DFT results

## Ti$_{2}$MoAlC$_{2}$ in P3m1
PBEsol results
volume: 12.2 Å³/atom

## Lu$_{3}$C in Immm
HISS results
volume: 23.5 Å³/atom

## TiNbMoSi5 in P4/mmm
HSE06 results
volume: 14.4 Å³/atom

## CaBi$_{2}$O$_{6}$ in P$\bar{3}$1m
r²SCAN results
volume: 14.8 Å³/atom

## FeB-type HfSi in Pnma
r2SCAN-L results
volume: 16.9 Å³/atom
expt.: volume = 16.97 Å³/atom (diffraction)

## α-quartz SiO2 in P3221
PET-OMat-S+D3(BJ) (machine-learned potential) results
volume: 12.6 Å³/atom
expt.: volume = 13.03 Å³/atom (diffraction)

## Sc$_{2}$AlN$_{3}$ in Immm, P = 2 GPa
BEEF-vdW results
volume: 10.5 Å³/atom

## Ag$_{2}$HgSnS$_{2}$Se$_{2}$ in Fmm2, under biaxial strain of +2.4% in the (001) plane
PET-OMAD-S (machine-learned potential) results
volume: 25.8 Å³/atom

## anatase-type ZrO$_{2}$, P = 8 GPa
HSE06 results
volume: 13.7 Å³/atom
expt.: ZrO2 (P21/c) at ambient pressure: volume = 11.74 Å³/atom (diffraction)

## Rb$_{2}$TlTaSe$_{4}$ in I$\bar{4}$2m
MACE-MPA-0 (machine-learned potential) results
volume: 35.2 Å³/atom

## Er$_{4}$PSb$_{3}$ in Cmmm
PET-OMat-S (machine-learned potential) results
volume: 27.3 Å³/atom

## Ga3P2Bi in P3m1
PBEsol results
volume: 23.6 Å³/atom